According to DFT (PBEsol), Sb substituting for P (site 3 of 3) in Ca2AgCu3P4 in P-4m2 (12.5% Sb) (remark: doubtful) has an optical extinction coefficient at a wavelength of 589 nm of 2.117.

At the SevenNet-l3i5 (machine-learned potential) level, BiScO3 in Pnma shows a V/N of 13.4 Å3/atom. Experimentally, BiScO3 (C2) has a volume of 13.73 Å³/atom (diffraction).

At the hybrid DFT (HSE06) level, the (1 0 1) surface plane of CaBaSb in P4/nmm (12.9 Å thick film) shows a DOS within ~0.2 eV of EF of 0.721 states/eV per atom.

According to hybrid DFT (HSE06), Ni substituting for Si in MgSiO3 post-perovskite in Cmcm (1 in 6) (remark: doubtful: two programs disagree under PBEsol) has a substitutional energy of 6.18 eV.

At the hybrid DFT (HSE06) level, the (111) surface of CdO in Pm-3n (5.4 Å film) shows a γ_surf of 0.61 J m-2. Measurements on CdO (Fm-3m) find a mean surface energy of 0.5 J/m² (rough surface enthalpy from heat of dissolution of powder, heat of solution calorimetry).

At the BEEF-vdW level, Mg substituting for Al (next to 4 As) in Ga5Al2As6Sb in R3m (1 in 6) shows a calculated energy separation between the highest filled and lowest empty states of 0.000 eV.

At the hybrid DFT (HSE06) level, the (1 1 0) surface plane of SnPo in F-43m (5.1 Å thick film) (remark: doubtful: it includes the strain energy of another functional's geometry) shows a γ_surf of 0.07 J m-2.

According to B3PW91, Al5B20C2N23 in P1 (intermediate pair configuration) has a calculated largest energy gap near the Fermi level of 2.419 eV and a calculated energy separation between the highest filled and lowest empty states of 1.773 eV.

At the PET-OMat-S (machine-learned potential) level, mercury at the gallium position in Ga6RuSr2 in P-3 (1 in every 18 substituted) shows a substitutional energy of 0.33 eV.

According to optB88-vdW, cadmium at the silicon position in CaF2-type CoSi2 (doped with 25% cadmium) has a DOS within ~0.4 eV of EF of 0.593 states/eV per atom.

According to DFT (r2SCAN), Pt substituting for Si in Ti5Si3 in P63/mcm (1 in 12) has a DOS within ~0.4 eV of EF of 0.714 states/eV per atom.

At the DFT (r2SCAN) level, the (1 0 0) surface plane of Ni2CoMo3Si3 in Imm2 (3.7 Å thick film) shows a DOS within ~0.2 eV of EF of 0.777 states/eV per atom.

At the AM05 level, the (1 0 0) surface plane of ZnNiPt2 in I4/mmm (5.8 Å thick film) (remark: doubtful: it includes the strain energy of another functional's geometry) shows a γ_surf of 2.38 J m-2.

At the r²SCAN+D3(BJ) level, the (100) surface of Rh8Cu in I4/mmm (8.0 Å film) shows a vacuum work function of 4.38 eV.

According to MACE-MPA-0 (machine-learned potential), Ga4CoRh3 in P4/mmm has a V/N of 13.5 Å3/atom.

At the PET-OMAD-S (machine-learned potential) level, In4HgTe3 in P2/c shows a V/N of 28.6 Å3/atom.

According to PBEsol+SOC, Pt7V in I4/mmm has a net magnetization of 0.08 μ_B/atom.

At the DFT (r2SCAN) level, the (11-20) surface of SrHgPb in P63mc (7.5 Å film) shows an E_vac − E_VBM of 3.79 eV.

At the DFT (PBEsol) level, the neutral carbon interstitial in Al8Cu4Zr in Immm (26-atom supercell, referenced to the pure elements) shows a formation enthalpy of 0.79 eV.

According to DFT (PBEsol), In3Ir2Ti3 in P-62m (remark: without LO-TO splitting) has a highest-frequency Γ mode without LO–TO splitting of 271 cm-1.

According to HISS, a neutral aluminum antisite on the yttrium site in AlSc2Y in P4/mmm (simulation box of 32 atoms) has a DOS within ~0.4 eV of EF of 0.907 states/eV per atom.

According to DFT (PBEsol), a (100)-oriented film of CuPd2Fe (t_film ≈ 8 Å, surface ∥ parent {110}_tet, Ni replacing the outermost Cu) has a mean nearest-neighbour (NN) spacing of 2.543 Å, a distance between the outermost atomic planes of 5.827 Å and a distance from a substituted site to the nearest host atom in the film of 2.525 Å.

According to DFT (r2SCAN), the (1 1 0) surface plane of AlNi2Nb in P4/mmm (5.9 Å thick film) has a mean nearest-neighbour (NN) spacing of 2.458 Å, a separation of the film's two opposite outermost atomic planes of 4.209 Å and a minimum nearest-neighbour distance of 2.343 Å.

At the r²SCAN+rVV10 level, a neutral zinc antisite on the sulfur site in H2ZnSO5 in C2/c (36-atom supercell, referenced to the pure elements) shows a formation enthalpy of 9.26 eV.